Task: estimate the PBEsol result for Li2Co2Ga3 [#139].
Answer: atomic volume 13.0 Å³ per atom

Q: What does HSE06 give for Ca9Y2O12 [#12]?
A: The atomic volume is 14.4 Å³ per atom.

Task: estimate the r2SCAN result for NaReN2 [P-6m2].
Answer: atomic volume 10.5 Å³ per atom

Q: What does r2SCAN+rVV10 give for magnesium (Mg) [#187]?
A: The atomic volume is 23.6 Å³ per atom.
Experimentally, Mg (P63/mmc) has a volume of 23.79 Å³/atom (diffraction).

Q: What does r2SCAN+rVV10 give for GdBi7MnGe7Te20 [#8]?
A: The atomic volume is 31.1 Å³ per atom.

Task: estimate the HSEsol result for Li3Ca2PN4 [C2/m].
Answer: atomic volume 10.7 Å³ per atom

Task: estimate the r2SCAN result for Ca7Sc2O10 [P-1].
Answer: atomic volume 13.6 Å³ per atom

Task: estimate the HSEsol result for PbCu12Cd6Ge5Te24 [#5].
Answer: atomic volume 28.2 Å³ per atom